r²SCAN gives Mn3Ge (I4mm) a largest atomic moment of 3.49 μB and a size of the spin polarisation at Fermi level of 0.0 %. Experiment gives Mn3Ge (D0_19, P63/mmc) an ordered moment of 2.4 μB (for Mn, 77 K, composition Mn3.4Ge).
r²SCAN predicts that ThTa2N4 (Pmm2) has a largest atomic moment of 0.17 μB, a magnetisation of 0.00 T and a lead of parallel spins over the best other order of -16 meV per magnetic atom.
r²SCAN predicts that Ti3Ga2 (P4/mbm) has a largest atomic moment of 1.08 μB, a magnetisation of 0.00 T, a size of the spin polarisation at Fermi level of 0.0 % and a lead of parallel spins over the best other order of -63 meV per magnetic atom.
r²SCAN+rVV10 gives SrMnSbAs (Imm2) a largest atomic moment of 3.99 μB, a magnetisation of 0.00 T, a size of the spin polarisation at Fermi level of 0.0 % and a lead of parallel spins over the best other order of -401.6 meV per magnetic atom.
r²SCAN+rVV10 gives Cs6Fe4O9 (R-3) a largest atomic moment of 3.47 μB, a magnetisation of 0.00 T and a lead of parallel spins over the best other order of -410 meV per magnetic atom.
r²SCAN gives PbFe4SbO8 (P1) a largest atomic moment of 3.74 μB and a magnetisation of 0.00 T.
PBE+U predicts that NaMnO2 (Pmmn) has a largest atomic moment of 3.36 μB, a magnetisation of 0.00 T and a lead of parallel spins over the best other order of -57 meV per magnetic atom. As measured, NaMnO2 (C2/m) has an ordered moment of 2.92 μB (for Mn, neutron powder diffraction).
r²SCAN+rVV10 predicts that MnBr3 (R3) has a largest atomic moment of 4.35 μB, a magnetisation of 0.43 T and a lead of parallel spins over the best other order of 12 meV per magnetic atom.
r²SCAN predicts that NaMnFeAs2 (P42/mmc) has a largest atomic moment of 3.54 μB, a magnetisation of 0.00 T, a size of the spin polarisation at Fermi level of 0.0 % and a lead of parallel spins over the best other order of -245 meV per magnetic atom.
HSE gives Ba2TiReO6 (Fm-3m) a largest atomic moment of 1.37 μB, a magnetisation of 0.00 T and a lead of parallel spins over the best other order of -117 meV per magnetic atom.
r²SCAN+U gives Pr2CoPtO6 (P21/c) (remark: 4f moments left out) a largest atomic moment of 2.55 μB, a magnetisation of 0.00 T and a lead of parallel spins over the best other order of -2 meV per magnetic atom.
r²SCAN+U gives LaAc3Fe4O12 (P4/nbm) a largest atomic moment of 3.91 μB, a magnetisation of 0.00 T and a lead of parallel spins over the best other order of -271.3 meV per magnetic atom.
r²SCAN+U predicts that Ba4NiSbO8 (Cmmm) has a largest atomic moment of 1.22 μB, a magnetisation of 0.00 T and a lead of parallel spins over the best other order of -14 meV per magnetic atom.
r²SCAN+rVV10 gives K2MnVF6 (R-3) a largest atomic moment of 4.19 μB, a magnetisation of 0.17 T and a lead of parallel spins over the best other order of -14 meV per magnetic atom.
r²SCAN+rVV10 gives Ta2S3 (Pm) (remark: the magnetic order is undecided) a largest atomic moment of 0.11 μB, a magnetisation of 0.01 T, a size of the spin polarisation at Fermi level of 26 % and a lead of parallel spins over the best other order of 2 meV per magnetic atom.
r²SCAN predicts that NaCr3V2S8 (Cm) has a largest atomic moment of 2.74 μB, a magnetisation of 0.32 T, a size of the spin polarisation at Fermi level of 100 % and a lead of parallel spins over the best other order of -23.1 meV per magnetic atom.
r²SCAN predicts that NaMn4O8 (C2/m) has a largest atomic moment of 2.55 μB, a magnetisation of 0.00 T, a size of the spin polarisation at Fermi level of 0.0 % and a lead of parallel spins over the best other order of -51 meV per magnetic atom.
r²SCAN gives EuPt4Ag (F-43m) (remark: the magnetic order is undecided) a largest atomic moment of 6.64 μB, a magnetisation of 0.73 T, a size of the spin polarisation at Fermi level of 40 % and a lead of parallel spins over the best other order of 1 meV per magnetic atom.
r²SCAN predicts that LaMn2Ni3 (Amm2) has a largest atomic moment of 3.63 μB, a magnetisation of 1.02 T, a size of the spin polarisation at Fermi level of 52 % and a lead of parallel spins over the best other order of 8.7 meV per magnetic atom. Experimentally, LaMn2Ni3 (alloy, P6/mmm) has an ordered moment of 2.45 μB (for Mn, 30 K, neutron powder diffraction).
r²SCAN gives CsNaAgF6 (P4/nmm) (remark: the magnetic order is undecided) a largest atomic moment of 0.39 μB, a magnetisation of 0.00 T and a lead of parallel spins over the best other order of -0.5 meV per magnetic atom.
r²SCAN+U gives NiMn2O6 (P42/mnm) a largest atomic moment of 2.47 μB, a magnetisation of 0.00 T and a lead of parallel spins over the best other order of -22 meV per magnetic atom.
r²SCAN+rVV10 gives zinc-blende MnTe a largest atomic moment of 4.34 μB, a magnetisation of 0.00 T and a lead of parallel spins over the best other order of -110 meV per magnetic atom. Measurements on MnTe (NiAs type, P63/mmc) find an ordered moment of 5 μB (for Mn).
r²SCAN predicts that CsCo2AsTe (I4mm) has a largest atomic moment of 1.94 μB, a magnetisation of 0.00 T, a size of the spin polarisation at Fermi level of 0.0 % and a lead of parallel spins over the best other order of -9 meV per magnetic atom.
GGA-PBE predicts that cryolite-type Na3GdCl6 (P21/c) has a largest atomic moment of 6.88 μB, a magnetisation of 0.31 T and a lead of parallel spins over the best other order of 0.0 meV per magnetic atom.
r²SCAN gives SrCo3Ga2 (P6/mmm) a largest atomic moment of 1.45 μB, a magnetisation of 0.42 T, a size of the spin polarisation at Fermi level of 35 % and a lead of parallel spins over the best other order of 24 meV per magnetic atom.
r²SCAN+rVV10 gives Cs2BeCrCl6 (P-1) a largest atomic moment of 3.39 μB, a magnetisation of 0.00 T and a lead of parallel spins over the best other order of -51 meV per magnetic atom.
r²SCAN+U predicts that Ni9O10 (P-1) has a largest atomic moment of 1.66 μB, a magnetisation of 0.00 T and a lead of parallel spins over the best other order of -68 meV per magnetic atom.
r²SCAN predicts that ReCl2 (R-3m) has a largest atomic moment of 0.69 μB, a magnetisation of 0.22 T, a size of the spin polarisation at Fermi level of 100 % and a lead of parallel spins over the best other order of 16 meV per magnetic atom.
r²SCAN+rVV10 predicts that V2O3(OH)2 (C2/m) has a largest atomic moment of 0.78 μB, a magnetisation of 0.28 T and a lead of parallel spins over the best other order of 2 meV per magnetic atom.
r²SCAN gives Nb3Fe3Be2B (P-62m) a largest atomic moment of 1.74 μB, a magnetisation of 0.00 T, a size of the spin polarisation at Fermi level of 0.0 % and a lead of parallel spins over the best other order of -75 meV per magnetic atom.
GGA-PBE predicts that BaCrSe2 (Cmcm) has a largest atomic moment of 3.09 μB, a magnetisation of 0.00 T and a lead of parallel spins over the best other order of -278 meV per magnetic atom.
GGA-PBE predicts that PdIrF8 (P4212) has a largest atomic moment of 1.14 μB, a magnetisation of 0.01 T, a size of the spin polarisation at Fermi level of 17 % and a lead of parallel spins over the best other order of -4 meV per magnetic atom.